Simulation summary

DFT (PBEsol) run on Ag2Te [Cmcm] (remark: without LO-TO splitting) finished: highest zone-center phonon = 202 cm-1
DFT (PBEsol) run on rock salt SrO [Fm-3m], at 16 GPa (remark: doubtful) finished: hole mass (harmonic mean over directions) = 0.898 m_e
r2SCAN meta-GGA run on Hg5SSeTe3 [R3m] finished: volume = 32 Å³/atom
r2SCAN meta-GGA run on CdMgSe2 [P4/mmm] (remark: without LO-TO splitting) finished: highest zone-center phonon = 176 cm-1
SOGGA run on Ba3Se2Te [P-3m1] finished: lowest optical phonon at the zone centre (negative if imaginary) = 59.71 cm⁻¹
HSE06 hybrid DFT run on Cu2ZnTiS4 [I-42m] finished: density = 3.981 g/cm³, mean distance to the nearest neighbour = 2.300 Å, lattice constant a = 5.384 Å, lattice constant c = 10.61 Å, mean distance from the Zn site to its 4 nearest neighbours = 2.359 Å
r2SCAN meta-GGA run on Nb2Cr3Mo [R-3m], -0.5% biaxial strain in the (0001) plane finished: theoretical band gap = 0.0 eV
r2SCAN+D3(BJ) run on Pt5Se6Te4 [P3m1], at 2 GPa finished: lowest optical phonon at the zone centre (negative if imaginary) = 25.68 cm⁻¹
N12-SX run on HgPb3S4 [P-43m] finished: hole mass (harmonic mean over directions) = 0.839 m_e
DFT (PBEsol) run on LaPdNiP2 [I-4m2] (remark: without LO-TO splitting) finished: highest zone-center phonon = 346 cm-1
OFR2 run on Na2YBiO4 [P2/m] finished: electron effective mass = 0.46 m_e
PET-OMat-S (machine-learned potential) run on Mg2NiPd3Al2 [I4mm] finished: volume = 15 Å³/atom
r2SCAN+SOC run on RhAl [Cmme] finished: density of states within about 0.2 eV of the Fermi level = 0.502 states/eV per atom
PET-MAD-S 1.6 (machine-learned potential) run on NaLi2BrI2 [I4/mmm] (remark: doubtful: the cell and its end members may not have kept one structure) finished: energy of mixing from Na3BrI2 and Li3BrI2 in the I4/mmm structure = 2.448 meV/atom
HSE06 hybrid DFT run on AlB2-type ZrB2 finished: density of states within about 0.4 eV of the Fermi level = 0.093 states/eV per atom
DFT (PBEsol) run on Ba4TeSe3 [R-3m] finished: static dielectric constant = 14
MACE-MPA-0 (machine-learned potential) run on BePb2SSe2 [P-3m1] finished: formation energy = -0.4 eV/atom
HSE06 hybrid DFT run on Li2SrSiO4 [I-42m] finished: lattice constant a = 5.155 Å, lattice constant c = 6.697 Å, density = 3.612 g/cm³, mean distance to the nearest neighbour = 1.842 Å, mean distance from Li to its 4 nearest neighbours = 2.020 Å
SevenNet-0 (machine-learned potential) run on CaZrP2O8 [P-3m1] finished: shear modulus (Hill average) = 32.17 GPa, Young's modulus (Hill average) = 83.15 GPa, elastic constant C11 = 152.7 GPa, elastic constant C12 = 91.92 GPa, elastic constant C13 = 25.51 GPa, elastic constant C33 = 77.24 GPa
HSE06+D3 run on GaSCl [P21/m] (remark: without LO-TO splitting) finished: highest zone-center phonon = 442 cm-1
DD-RSH-CAM run on AlTaO4 [P2/c], on the lattice of AlVO4 finished: theoretical smallest direct gap = 6.928 eV
WC run on CaCu5-type SrPt5, -2.4% biaxial strain in the (10-10) plane finished: volume = 18 Å³/atom [lab value: unstrained SrPt5 (P6/mmm): volume = 18.35 Å³/atom (diffraction)]
DFT-LDA run on CdZn2S3 [I-4m2], +1.5% biaxial strain in the (001) plane finished: theoretical band gap = 1.5 eV
TM run on MnZn6CoN2 [I4/mmm] (remark: doubtful) finished: volume = 13 Å³/atom